monoclinic Rb2SnHg2Te4 in C2/m
functional: DFT-HSE06
electron effective mass: 0.30 mₑ

gamma-TiAl in P4/mmm, -3% axial strain along [001] at fixed cross-section
functional: DFT-PBEsol
remark: without LO-TO splitting
top zone-centre optical mode: 338 cm⁻¹

cubic ScAlO3 in Pm-3m
functional: DFT (LDA)
atomic volume: 9.0 Å3/atom
observed: ScAlO3 (Pnma): volume = 9.30 Å³/atom (293 K, diffraction)

ScAl4As5 in I-4
functional: SevenNet-l3i5 (machine-learned potential)
E_f: -0.55 eV per atom

PtS in P42/mmc, -1.5% uniaxial strain along [100]
functional: WC
softest optical mode frequency at q = 0 (negative if unstable): 105.0 cm⁻¹

V3InC2 in P63/mmc
functional: DFT-HSE06
elastic tensor component C33: 359.9 GPa
elastic tensor component C44: 133.6 GPa
Poisson's ratio (Hill): 0.224
polycrystalline P-wave velocity: 7.521 km s⁻¹
transverse wave speed cT in a polycrystalline solid: 4.486 km s⁻¹
Debye temperature derived from elastic moduli: 654.9 K

hexagonal Ti3GeN2 in P63/mmc
functional: rev-vdW-DF2
DOS within ~0.4 eV of EF: 0.467 states/eV per atom

FeB-type HfSi in Pnma
functional: DFT-PBEsol
remark: without LO-TO splitting
top zone-centre optical mode: 410 cm⁻¹

RbNaSe in P4/nmm
functional: DFT-PBEsol
softest optical mode frequency at q = 0 (negative if unstable): 60.38 cm⁻¹
average high-frequency dielectric constant: 4.014
polarization-averaged long-wavelength refractive index: 2.003
refractive index difference ne − no: -0.007

tetragonal Mn2As in P4/nmm
functional: DFT-HSE06
DOS within ~0.2 eV of EF: 0.198 states/eV per atom
spin polarization ratio near the Fermi energy: -18.40 %
largest atomic spin magnetic moment: 4.450 μB
observed: ordered moment = 3.5 μB (tetragonal, for Mn, 290 K, Mn II site)

trigonal Hf2VSSe5 in P3m1
functional: r2SCAN+rVV10
theoretical band-gap energy: 0.00 eV

monoclinic KAsF4 in C2, biaxial ε∥ = -0.75%, (001) plane
functional: DFT-PBEsol
energy difference ΔE with respect to the unstrained lattice: 0.178 meV per atom
mean biaxial stress (tension positive): -0.223 GPa